r2SCAN+U predicts that a (010)-oriented surface of orthorhombic VO in No. 59 has an E_ads(H2O) on a metal or metalloid ion of -0.70 eV, an E_ads(NH3) on a metal or metalloid ion of -0.80 eV and an adsorption energy difference (H2O minus NH3) at a metal or metalloid cation site of 0.10 eV.

r²SCAN predicts that the (010) surface of wolframite-type MgWO4 in P2/c has a depth of the conduction band minimum below the vacuum level in semilocal DFT of 3.47 eV and a semilocal IP of 7.27 eV.

an optimally tuned hybrid with spin-orbit coupling gives orthorhombic CuLi3O2 in No. 72 a computed energy gap of 3.95 eV.

r²SCAN gives a dilute C dopant in hexagonal Ti3GeN2 in No. 194 a ΔH_sol(C on N site) of -0.88 eV, an enthalpy of solution of C substituting for N at the solubility limit of -0.04 eV and a C_N defect relaxation volume ΔV_rel of 2.2 Å^3.

r2SCAN+rVV10 gives orthorhombic LaTe3 in No. 63 (NSP calculation) a mean atomic volume of 32.3 Å3/atom.

r²SCAN predicts that Zr3GeO8 in I-42m has a D_calc of 5.96 g/cm^3, an energy above the lowest-energy combination of other phases of 2 meV per atom and a cohesive energy (E_coh) of 6.89 eV per atom.

r2SCAN+rVV10 gives V2C in P-3m1 a shear modulus G of 99 GPa and a modulus of elasticity in tension of 261 GPa.

In the lab, Mo2MgO7 (P21/c) shows a volume of 15.68 Å³/atom (diffraction). r2SCAN+U gives monoclinic Mo2MgO7 in No. 14 a mean atomic volume of 15.8 Å3/atom.

the study of doping limits (r2SCAN+rVV10, against HSE06's band edges) gives monoclinic Sr3Si2As4 in No. 15 an upper limit of the Fermi level under n-type doping, measured down from the CBM of -0.62 eV and a Fermi-level limit for hole doping, measured upward from the top of the valence band of -0.31 eV.

r²SCAN predicts that a (100)-oriented surface of monoclinic Al2Sr3As4 in No. 15 has a surface energy σ of 0.63 J/m^2.

PBEsol gives rhombohedral TiHfC2 in No. 166 (compare: mixture) a V_PBEsol of 11.08 Å3/atom and a PBEsol formation enthalpy ΔHf at 0 K of -0.906 eV per atom.

r²SCAN gives monoclinic InAu3Rb3 in No. 12 a ΔEf of -0.32 eV per atom.

r2SCANh gives Sr24Sn3GeO32 in Pm-3m a mean atomic volume of 17.1 Å3/atom.

r²SCAN predicts that orthorhombic AgCO2N3 in No. 57 has a D_calc of 3.33 g/cm^3, an energy above the lowest-energy combination of other phases of 766 meV per atom and a cohesive energy (E_coh) of 4.17 eV per atom.

r²SCAN predicts that triclinic Sn8Al15FeO32 in No. 1 has a mean atomic volume of 14.1 Å3/atom.

r2SCAN+rVV10 predicts that Hf4ZnN2 in Cmcm has an elongation ratio of the Wulff shape of 1.09, a Wulff shape flatness of 1, a fraction of the Wulff shape covered by the predominant {hkl} family of 38 %, a Wulff-averaged surface energy of 2.39 J/m^2, a formation energy E_f of 5 nm NPs of -1.009 eV per atom and an ECS sphericity of 0.93.